At the WC level, In₄Au₃ (Cmmm) shows a computed E_gap of 0.00 eV.
At the vdW-DF-cx level, GaPdO₂ (R-3m) shows a computed E_gap of 0.00 eV.
At the DFT-HSE06 level, WCd₂MgO₆ (R3) (strained +4.5% in shear between [0001] and [11-20]) shows a computed E_gap of 3.99 eV.
At the rev-vdW-DF2 level, ordered Ta₀.₅Nb₁.₅Ru (Amm2) shows a computed E_gap of 0.00 eV.
According to DD-RSH-CAM, Y2TeSeF2 (C2/m) has a computed E_gap of 1.94 eV.
At the LAK level, HfS (hafnium monosulfide) (I4₁md) shows a computed E_gap of 0.27 eV.
According to DFT-HSE06, InNaSeTe (I2₁2₁2₁) has a computed E_gap of 2.25 eV.
According to HSE06+D3, SnH4 (C2/c) (at 3 GPa) has a computed E_gap of 4.87 eV.
According to DFT-HSE06, K2AlO2F (P-3m1) (on the lattice of K2RhO2F) has a computed E_gap of 4.97 eV.
At the DFT-HSE06 level, ZnSrBaSeO₆ (F-43m) shows a computed E_gap of 1.75 eV.
At the r2SCAN+SOC level, BiCo₄In₄Sb₃ (P-43m) (ε_[110] = +2%, uniaxial) shows a computed E_gap of 0.00 eV.
At the DFT-HSE06 level, MgTe (magnesium telluride) (R3m) shows a computed E_gap of 3.28 eV. When MgTe (F-43m) is measured, the band gap is 3.5 eV (quoted in the Experimental column of Table 1).